Calculated properties

r2SCAN run on AcSCl (#216), selenium atom occupying a chlorine lattice site, 1 out of 16 finished: lattice constant a = 7.071 Å, mean distance from the doped site to its 4 nearest neighbours = 3.073 Å, change in volume per atom = 0.475 %
r2SCAN run on ScIn2N3 (#156) finished: lattice constant a = 3.518 Å, lattice constant c = 8.544 Å, density = 5.742 g/cm³, mean distance to the nearest neighbour = 2.133 Å, shortest distance between two atoms = 2.094 Å
r2SCAN run on CaRhNiSi2 (#119) finished: lattice constant a = 3.985 Å, lattice constant c = 9.977 Å
PBEsol run on Co4PtAl5 (P4/mmm) finished: lattice constant a = 2.803 Å, lattice constant c = 15.11 Å, density = 7.916 g/cm³, mean distance to the nearest neighbour = 2.471 Å, shortest distance between two atoms = 2.440 Å
r2SCAN run on Sc4SiSe3 (I4/mmm) finished: lattice constant a = 5.449 Å, lattice constant c = 11.01 Å, density = 4.519 g/cm³, mean distance to the nearest neighbour = 2.684 Å, shortest distance between two atoms = 2.614 Å
r2SCAN run on BeAs2 (#15), lithium atom occupying a beryllium lattice site (site 1 of 2), x_Li = 12.5% finished: lattice constant a = 10.68 Å, lattice constant b = 10.69 Å, lattice constant c = 8.549 Å, mean distance from the doped site to its 4 nearest neighbours = 2.383 Å, change in volume per atom = 2.114 %
HSE06 run on YSc4In2N7 (C2/m), Lu substituting for Sc (site 1 of 2), 8.33% Lu finished: lattice constant a = 10.69 Å, lattice constant b = 3.266 Å, lattice constant c = 9.847 Å, mean distance from the doped site to its 6 nearest neighbours = 2.322 Å, change in volume per atom = 0.864 %
PBEsol run on ZrTi2O6 (#5) finished: lattice constant a = 10.33 Å, lattice constant b = 5.714 Å, lattice constant c = 6.390 Å
r2SCAN run on stannite copper zinc silicon sulfide finished: lattice constant a = 5.226 Å, lattice constant c = 10.48 Å
r2SCAN run on Li2BeSiTe4 (#82) finished: lattice constant a = 6.314 Å, lattice constant c = 11.06 Å
PBEsol run on Au3In (Pmmn) (remark: doubtful: the k-mesh, or the interpolation on it, may be too coarse) finished: lattice constant a = 4.686 Å, lattice constant b = 5.890 Å, lattice constant c = 5.189 Å; vs experiment: a = 4.746, b = 5.864, c = 5.168 Å (diffraction, on the paper's own axes)
HSE06 run on chalcopyrite ZnSnAs2 (I-42d) finished: lattice constant a = 5.885 Å, lattice constant c = 11.79 Å; vs experiment: a = 5.852, c = 11.705 Å (tetragonal)